DFT-HSE06 gives AgIn3P2Te2 (P-4m2) a computed energy band gap of 0.73 eV.
DFT-r2SCAN gives Al1 H1 Na1 P1 (P3m1) an incompressibility of 41 GPa.
r²SCAN+rVV10 predicts that the (221) surface of ZnSnAsP (Cc) has a surface energy per unit area of 0.92 J m⁻².
DFT-r2SCAN predicts that Al1 La2 Ni4 Si3(100) surface (P4mm) (ISPIN = 1) has a surface energy per unit area of 1.44 J m⁻².
r²SCAN+U gives Cu2 F12 Ra2 V1 (P1̄) a cell volume per atom of 14.1 A^3/atom.
DFT-r2SCAN gives Ba3(PSe4)(PO4) (P-1) an incompressibility of 36 GPa.
DFT-r2SCAN predicts that Au2 Ca1 Cd5 (Immm) has a net magnetic moment μ of 0.00 μ_B/atom.
DFT-r2SCAN gives C1 Ga1 Mn3 (Pm3̄m) a ρ_calc of 6.48 g/cc, an E_compound − E_competing phases of -9 meV per atom, a crystal binding energy relative to isolated atoms of 4.18 eV per atom and a Fermi-level density of states of 0.46 per eV per atom.
diffusion Monte Carlo on cohesion (with LDA's fixed nodes) gives strontium hydroxyfluoride (Sr(OH)F) (Pmn2₁) an atomisation energy per atom calculated with diffusion QMC of 4.69 eV per atom.
DFT-r2SCAN gives Nb3 O1(101̄1) surface (R3̄c) a surface energy per unit area of 2.14 J m⁻².
diffusion Monte Carlo on cohesion (with LDA's fixed nodes) gives Ca2 P2 Se6 (P2₁/c) an atomisation energy per atom calculated with diffusion QMC of 3.63 eV per atom.
DFT-HSE06 gives calcium hexafluoroplumbate (CaPbF₆) (Fm3̄m) a computed minimum direct energy gap of 5.99 eV.
HSE06, with r²SCAN's spin-orbit correction and a shift set by hand predicts that Bi2 Cd1 O5 (Pbca) (light: 638, lifetime: 1, gap: HSE06, bands: semilocal, shift: -0.17) (remark: with an input set by hand) has a computed band gap Eg in the photovoltaic cell of 1.28 eV.
diffusion Monte Carlo on cohesion (with LDA's fixed nodes) predicts that elpasolite (dipotassium sodium hexafluoroaluminate) has an atomisation energy per atom calculated with diffusion QMC of 4.694 eV per atom.
DFT-r2SCAN predicts that La2 O6 Pd1 Zn1 (P2₁/c) has an incompressibility of 160 GPa.
diffusion Monte Carlo on cohesion (with LDA's fixed nodes) gives Ca10 F2 O24 S3 Si3 (P6̄) an atomisation energy per atom calculated with diffusion QMC of 5.59 eV per atom.
DFT-r2SCAN gives Fe2 Ga3 Mn4(112) surface (I4/mmm) (remark: perhaps lowered by a distortion) a surface energy per unit area of 1.44 J m⁻².
DFT-r2SCAN gives Ca1 Pd1 Sn1 (Pnma) an E_f of -0.84 eV per atom.
AFQMC on the volume (with the RPA's size correction) predicts that defect chalcopyrite ZnGa2Se4 (I-4) has a bulk modulus from auxiliary-field quantum Monte Carlo of 47.6 GPa, an AFQMC atomic volume of 23.68 A^3/atom and a ΔV/V (AFQMC − DFT) of -2.2 %. In the lab, ZnGa2Se4 (defect stannite, I-42m) shows a bulk modulus of 47 GPa (powder, 300 K, high-pressure X-ray diffraction).
DFT-r2SCAN gives ordered ZnSiAs₁.₅P₀.₅(101) surface (C2) a surface energy per unit area of 0.85 J m⁻².
DFT-r2SCAN predicts that Hf2 Mg3 Ni2 (Cmmm) has an E_f of -0.26 eV per atom.
DFT-r2SCAN predicts that Ag1 Li2 Sb1(111) surface (F4̄3m) (remark: may be polar) has a surface energy per unit area of 0.59 J m⁻².
r²SCAN+U+rVV10 predicts that AgCoF6 (P-1) has a cell volume per atom of 12.5 A^3/atom.
DFT-r2SCAN gives Ti5Ge2Sb2 (Cmce) a net magnetic moment μ of 0.00 μ_B/atom.